Calculated properties

Crystal; Symmetry; Case; Method; Remark; Result; lab value
CsCrCl₃(100) surface; No. 12; 12.4 Å film; r2SCAN; not the ground state; E_vac − E_VBM 3.57 eV; -
Mo4SSe3Te4; P3m1; Br substituting for Te (site 4 of 4), 1 in 12; r2SCAN+rVV10; -; substitutional energy 0.45 eV; -
B1 RbF(001) surface; -; 11.2 Å film; WC; -; E_vac − E_VBM 5.72 eV; -
ScSbSeTe2; -; sheet; optB88-vdW; doubtful; E_vac − E_VBM 5.85 eV; -
ScInN₂(110) surface; No. 123; 6.8 Å film; PBEsol; -; E_vac − EF 3.87 eV; -
HfGeTi₂O₈; No. 119; -; WC; -; theoretical bandgap energy 1.54 eV; -
HfZrSnS₆; No. 156; Snᵢ× defect, 36-atom cell, from the pure elements; PET-MAD-S 1.6+D3(BJ) (machine-learned potential); -; energy of formation 0.55 eV; -
Heusler MnCo₂Sb(110) surface; -; 4.2 Å film; MACE-MPA-0 (machine-learned potential); -; surface energy 1.22 J m-2; -
CuPt-ordered Ga₂PAs(11-20) surface; No. 160; 3.9 Å film; PW91; -; EA 3.55 eV; -
Nb₅C₂N₃; No. 8; Cᵢ× defect, 30-atom cell, from the pure elements; r2SCAN+D3(BJ); -; energy of formation 1.88 eV; -
Sc₂GeSiO₇; No. 8; -; MACE-MPA-0 (machine-learned potential); -; mean atomic volume 12.3 Å³/atom; -
NaPt3B; P6/mmm; neutral B interstitial, 30-atom cell; r2SCAN; -; maximum displacement of a host atom from its unrelaxed position 0.093 Å; -
W₃MoS₈; No. 8; nanosheet, 1 layer; LDA; doubtful; reciprocal of the direction-averaged inverse hole effective mass 0.460 m_0; -
wurtzite CdTe; -; -; PBEsol; -; mean atomic volume 33.9 Å³/atom; CdTe (F-43m): volume 34.01 Å³/atom (diffraction)
YSc₂AlN₄; No. 10; Zr_Y defect, 1 in 4; PBEsol; -; substitutional energy -1.13 eV; -
zincblende CdO(110) surface; -; 10.6 Å film; PBE; doubtful: it includes the strain energy of another functional's geometry; surface energy 0.75 J m-2; CdO (Fm-3m): mean surface energy 0.5 J/m² (rough surface enthalpy from heat of dissolution of powder, heat of solution calorimetry)
zincblende GaAs(110) surface; -; 10.0 Å film; PBE; doubtful: it includes the strain energy of another functional's geometry; surface energy 0.61 J m-2; surface energy 0.76 J/m² (single crystal, (110) face, double cantilever beam)
AlBN₂; -; (010)-oriented film, about 10 Å thick (on the ordered crystal's own axes), with Ga for the outermost Al; PBE; -; E_vac − E_VBM 5.13 eV; -
CdGeBr₆; No. 146; nanosheet, 3 layers; PBE+D3(BJ); -; cleaving energy 0.21 J m-2; -
Ga₂AlP₂Sb; No. 44; Fe_Ga defect (next to 2 P and 2 Sb), under -2.25% of biaxial strain in the (001) plane ({001} on the underlying tetragonal axes), 1 in 10; PBEsol; doubtful: the moment doesn't fit the electron count, so bands are partly filled on this k-mesh; theoretical energy of the lowest unoccupied state relative to the highest occupied state 0.000 eV; -
Nb₆PtAu; No. 200; -; PBE; -; "transverse elastic wave velocity in the polycrystal 2.676 km s⁻¹; Debye temperature from elastic wave velocities 342.7 K"; -
CeRuPO(100) surface; No. 129; 4.0 Å film; PBE; -; "degree of spin polarisation around EF 57.55 %; maximum spin magnetic moment on a single atom 0.551 Bohr magnetons"; -
Cd₆Te₃S₂Se; No. 8; -; vdW-DF; -; electron effective mass 0.06 m_0; -
MnVFe₂Co₂Si₂; No. 115; -; PET-OMat-S (machine-learned potential); -; alloy formation enthalpy from the F-43m parent compounds VFeCoSi and MnFeCoSi -5.965 meV/atom; -
MgZn₃O₄; No. 160; -; PBE; -; theoretical bandgap energy 1.10 eV; MgZn3O4 (alloy, P63mc): band gap 3.83 eV (film, optical absorption)
SnGe₃S₂Se₂; No. 6; nanosheet, 1 layer; HSE06@PBE; doubtful; EA 3.21 eV; -
perovskite YCrO₃; -; -; RPBE; "not the ground state; doubtful: it includes the strain energy of another functional's geometry"; ΔEf -2.72 eV/atom; -
ilmenite-type LiNbO₃(10-11) surface; No. 148; 17.3 Å film; HSE06@PBE; -; theoretical lowest direct bandgap 5.604 eV; bulk LiNbO3 (R3c): smallest direct gap 4.0 eV (single crystal, 298 K, direct transition)
B2 ScRu; -; Hf_Sc defect, 1 in 16; PBEsol; -; "lattice parameter along the a axis 3.171 Å; average distance from the impurity site to the 8 nearest atoms 2.725 Å; ΔV_atom/V_atom 0.206 %"; -
AgInPCl; Cm; Mg substituting for In, under +4.5% of biaxial strain in the (10-10) plane (on the ordered crystal's own axes), 25% Mg; PW91; -; "theoretical max. energy gap near EF 0.616 eV; theoretical energy of the lowest unoccupied state relative to the highest occupied state 0.000 eV"; -
Cd₂SeTe(11-20) surface; No. 160; 8.9 Å film; revTPSS; -; E_vac − E_VBM 5.52 eV; -
Cd4S3Se; P3m1; Au substituting for Cd (site 4 of 4), 6.25% Au; PBE; doubtful; "net μ_spin per cell 0.444 Bohr magnetons; maximum spin magnetic moment on a single atom 0.111 Bohr magnetons"; -